Computed values

CaCu4P2 (space group R-3m), Co substitutional on Cu (6-fold site), 1 out of 16
functional: HSE
mean density of states in a window of roughly ±0.4 eV centred on EF: 0.162 states/eV per atom

Cs2ZrSe3 (space group Cmcm), Nb substitutional on Zr, 1 out of 4
functional: GGA-PBEsol
net spin magnetization integrated over the cell: 1 μB
largest local spin magnetic moment μ_spin: 0.465 μB

Ta6WMo5 (space group Immm)
functional: GGA-PBEsol
mean density of states in a window of roughly ±0.4 eV centred on EF: 0.724 states/eV per atom

Al5GaSe6 (space group Cm)
functional: r2SCAN+D3(BJ)
average distance from Ga to its 4 nearest neighbors: 2.485 angstrom
average distance from Al to its 4 nearest neighbors: 2.468 angstrom

Hf8C5N3 (space group R-3m), neutral missing C atom (site 2 of 3), pure-element reservoirs, 32-atom supercell
functional: HSE
remark: doubtful: it includes the strain energy of another functional's geometry
formation energy: 1.96 eV

IrNi3CuAl5 (space group P4mm), (110) surface plane, 4.1 Å thick
functional: HSE
theoretical E_gap: 0.00 eV

hexagonal Mn3Ge
functional: GGA-PBEsol
mean density of states in a window of roughly ±0.4 eV centred on EF: 1.227 states/eV per atom
spin polarisation near the Fermi level: 40.04 %
largest local spin magnetic moment μ_spin: 1.459 μB
lab value: ordered moment 2.2 μB (hexagonal, breathing kagome, for Mn, 10 K, polarized neutron diffraction)

KMg2Cd2As3 (space group R-3m), (11-20) surface plane, 8.8 Å thick
functional: HSE
conduction band minimum below the vacuum level: 3.22 eV

Mn4FeNi5 (space group C2/m), neutral missing Ni atom (site 3 of 3), 30-site supercell
functional: GGA-PBEsol
mean outward NN displacement Δr around the defect: -0.021 angstrom
maximum change in position of a host atom: 0.120 angstrom

Ti3NbN4 (space group Pm-3m)
functional: HSE
mean density of states in a window of roughly ±0.4 eV centred on EF: 0.351 states/eV per atom

InGa2PAs2 (space group Cm), neutral antisite P on the As sublattice (next to 3 Ga and 1 In), pure-element reservoirs, 36-atom supercell
functional: LDA
remark: doubtful: it includes the strain energy of another functional's geometry
formation energy: -0.03 eV

Ga4Al2PBi5 (space group R3)
functional: LDA
mean density of states in a window of roughly ±0.4 eV centred on EF: 0.098 states/eV per atom

TiNb3C2P2 (space group P3m1), (11-20) surface plane, 6.5 Å thick
functional: LDA
mean density of states in a window of roughly ±0.2 eV centred on EF: 0.613 states/eV per atom

TiTaMoRh (space group F-43m), (110) surface plane, 6.6 Å thick
functional: HSE
remark: doubtful: it includes the strain energy of another functional's geometry
surface energy per unit area: 2.92 J m-2

Zr2TiS6 (space group C2/m), two-dimensional structure, number of layers: 1
functional: vdW-DF-cx
formation energy from the elements: -1.61 eV per atom

ZrFeP (space group Pnma)
functional: r²SCAN
volume: 13.8 Å^3/atom

ScHf4Zn5 (space group P4/mmm), (101) surface plane, 9.6 Å thick
functional: r²SCAN
mean nearest-neighbour distance: 2.796 angstrom
slab thickness between the outermost nuclei: 8.864 angstrom
minimum nearest-neighbour distance: 2.728 angstrom

CdSn7O8 (space group Pmm2), neutral missing O atom (site 2 of 5), pure-element reservoirs, 32-atom supercell
functional: r2SCAN+rVV10
formation energy: 3.14 eV

NaBeSb (space group P63/mmc), Si substitutional on Sb, 1 out of 8
functional: GGA-PBEsol
remark: doubtful
net spin magnetization integrated over the cell: 0.498 μB
largest local spin magnetic moment μ_spin: 0.046 μB

ScZr4In5 (space group P4/mmm), neutral missing In atom (site 2 of 3), pure-element reservoirs, 40-atom supercell
functional: PET-OMAD-S (machine-learned potential)
formation energy: 2.36 eV

CsK2Sb (space group Fm-3m), (110) surface, 9.1 Å film
functional: GGA-PBEsol
conduction band minimum below the vacuum level: 2.46 eV
lab value: CsK2Sb (cubic, Fm-3m): electron affinity 1.1 eV (p-type photocathode)

Sr2PbSnO (space group P4/mmm)
functional: optPBE-vdW
volume: 27.1 Å^3/atom

Ga3N2P (space group R3), Mn substitutional on Ga (next to 3 N and 1 P), 1 out of 24
functional: HSE
lattice constant a: 5.927 angstrom
unit cell dimension c: 16.62 angstrom
average bond length at the dopant site (4 nearest neighbors): 2.226 angstrom
volumetric strain based on volume per atom: -0.110 %

AgNCO (space group Cmcm), Sc substituting for Ag, 12.5% Sc
functional: r2SCAN+rVV10
remark: doubtful
volumetric strain based on volume per atom: -1.127 %